DFT results

r²SCAN gives MgVO3 (Cmcm) (ε_biax = -0.8% in the (100) plane) a volume of 13.7 Å³ per atom. As measured, unstrained MgVO3 (Cmmm) has a volume of 13.88 Å³/atom (diffraction). PBEsol gives CsAlC2O6 (R-3) a formation energy per atom of -2.02 eV/atom. PBEsol predicts that Pt4Pd6LiNi (I4/mmm) has a bulk elastic modulus of 205 GPa. PBEsol+D3(BJ) gives CuSnBi (F-43m) (under an applied pressure of 3 GPa) (remark: without LO-TO splitting) a highest-frequency Γ mode without LO–TO splitting of 137 1/cm. LDA gives Zn2F3I (Cm) a calculated smallest valence-to-conduction band gap at the same k-point of 2.971 eV. PBEsol predicts that ordered Zr0.5Ti1.5N2O (Cm) (remark: doubtful) has an average electronic part of the relative permittivity of 12.38 and a static refractive index n(0) averaged over directions of 3.519. r²SCAN predicts that KLi2Sb (Amm2) (remark: doubtful) has a hole effective mass mh* harmonically averaged over directions of 0.435 mₑ. PBEsol predicts that MoNAs (C2/m) has a formation energy per atom of -0.04 eV/atom. LDA predicts that ordered KNa0.5Li0.5ZnTe2 (C222) has a formation energy per atom of -0.77 eV/atom. HSE06 predicts that PbTa2O6 (P4/mmm) has a wavenumber of the lowest-lying optical phonon at the Brillouin zone centre (negative if imaginary) of -59.08 1/cm. PBEsol gives BaLaCu2Sb2 (P-3m1) a bulk elastic modulus of 64 GPa. DD-PBE0 gives half-Heusler TaIrGe (ε_biax = +0.8% in the (110) plane) a calculated smallest valence-to-conduction band gap at the same k-point of 1.857 eV. rSCAN gives Sr2MgTeO6 (C2/m) (remark: doubtful: it includes the strain energy of another functional's geometry) a formation energy per atom of -2.62 eV/atom. HSE06 predicts that ordered AgZnAl0.5Ga0.5S3 (P1) has a wavenumber of the lowest-lying optical phonon at the Brillouin zone centre (negative if imaginary) of 48.09 1/cm. Stillinger-Weber (force field) predicts that HgZn2Te3 (P3m1) ([1-100], [11-20] shear strain component = +1.2%) has a wavenumber of the lowest-lying optical phonon at the Brillouin zone centre (negative if imaginary) of 37.23 1/cm. MACE-MPA-0 (machine-learned potential) predicts that YGa2Cu3O6 (C2/m) has a volume of 12.8 Å³ per atom.